Computed values

Calculations on AuAg$_3$ (space group No. 194) with PBE+D4 (remark: doubtful: it includes the strain energy of another functional's geometry) yield a formation enthalpy of -0.05 eV per atom.
Calculations on ordered ScIn$_{0.5}$Ga$_{0.5}$Se$_3$ (space group No. 187) with TPSS yield a formation enthalpy of -0.98 eV per atom.
With PET-OMAD-S (machine-learned potential), we obtain for TaAlN (space group P4/nmm) a formation enthalpy of -0.72 eV per atom.
Calculations on ZrTaSiN (space group No. 160) with LDA yield a formation enthalpy of -1.00 eV per atom.
Calculations on Ba2SrZr3O9 (space group P4/mmm) with r2SCAN yield a formation enthalpy of -3.63 eV per atom.
Calculations on ordered Nb$_{0.25}$Ta$_{0.75}$O$_2$ (space group No. 8) with r2SCAN yield a formation enthalpy of -2.73 eV per atom.
Calculations on ZrPt$_3$Se$_5$Te$_3$ (space group No. 156) with LDA (remark: doubtful: it includes the strain energy of another functional's geometry) yield a formation enthalpy of -0.61 eV per atom.
Calculations on ordered Ta$_{0.5}$Nb$_{0.5}$Bi (space group No. 7) with PET-OMAD-S (machine-learned potential) yield a formation enthalpy of 0.36 eV per atom.
Calculations on ordered Al$_{0.5}$In$_{0.5}$AuSb$_2$ (space group No. 16) with optB88-vdW yield a formation enthalpy of 0.11 eV per atom.
Calculations on chalcopyrite CuInS$_2$ (space group No. 122) with r2SCAN (remark: doubtful: it includes the strain energy of another functional's geometry) yield a formation enthalpy of -0.66 eV per atom. Experimentally, it has a formation enthalpy of -221.7 kJ/mol.
With PBEsol, we obtain for Mn3RhN (space group Pm-3m) (remark: doubtful) a formation enthalpy of -0.26 eV per atom.
With r2SCAN+rVV10, we obtain for KTiO$_3$ (space group No. 99) a formation enthalpy of -2.49 eV per atom.
Calculations on ordered InTe$_{0.5}$Se$_{0.5}$ (space group No. 160) with PBE+D3(BJ)+SOC yield a formation enthalpy of -0.35 eV per atom.
Calculations on Mn$_3$Ni$_3$Sn$_2$ (space group No. 38) with SevenNet-l3i5 (machine-learned potential) yield a formation enthalpy of -0.06 eV per atom.
With LDA, we obtain for BiSb5Te6 (space group P3m1) (remark: doubtful: it includes the strain energy of another functional's geometry) a formation enthalpy of -0.10 eV per atom.
With PET-OMAD-S (machine-learned potential), we obtain for V$_2$WNb$_2$C$_5$ (space group No. 166) a formation enthalpy of -0.40 eV per atom.
With PBE, we obtain for ordered Mg$_{0.5}$Zn$_{0.5}$Sc$_2$O$_4$ (space group No. 216) (remark: doubtful: it includes the strain energy of another functional's geometry) a formation enthalpy of -3.09 eV per atom.
Calculations on Hf3TeSSe4 (space group Cm) with r2SCAN (remark: doubtful: it includes the strain energy of another functional's geometry) yield a formation enthalpy of -1.50 eV per atom.
Calculations on ScVCd (space group I4mm) with AM05 (remark: doubtful: it includes the strain energy of another functional's geometry) yield a formation enthalpy of 0.14 eV per atom.
With PBE+D3, we obtain for rhombohedral double perovskite Ba$_2$BiSbO$_6$ a formation enthalpy of -1.99 eV per atom.
Calculations on Li$_4$Au$_2$GaPb (space group No. 160) with r2SCAN (remark: doubtful: it includes the strain energy of another functional's geometry) yield a formation enthalpy of -0.48 eV per atom.
With SevenNet-0 (machine-learned potential), we obtain for Sn$_5$CdO$_6$ (space group No. 25) (remark: doubtful: it includes the strain energy of another functional's geometry) a formation enthalpy of -1.25 eV per atom.
Calculations on rutile-type WO$_2$ with r2SCAN (remark: doubtful: it includes the strain energy of another functional's geometry) yield a formation enthalpy of -2.01 eV per atom. As measured, WO2 (P21/c) has a formation enthalpy of -2.037 eV/atom (298.15 K).
With PBEsol, we obtain for Sr$_2$ZrNbO$_6$ (space group No. 25) a formation enthalpy of -3.13 eV per atom.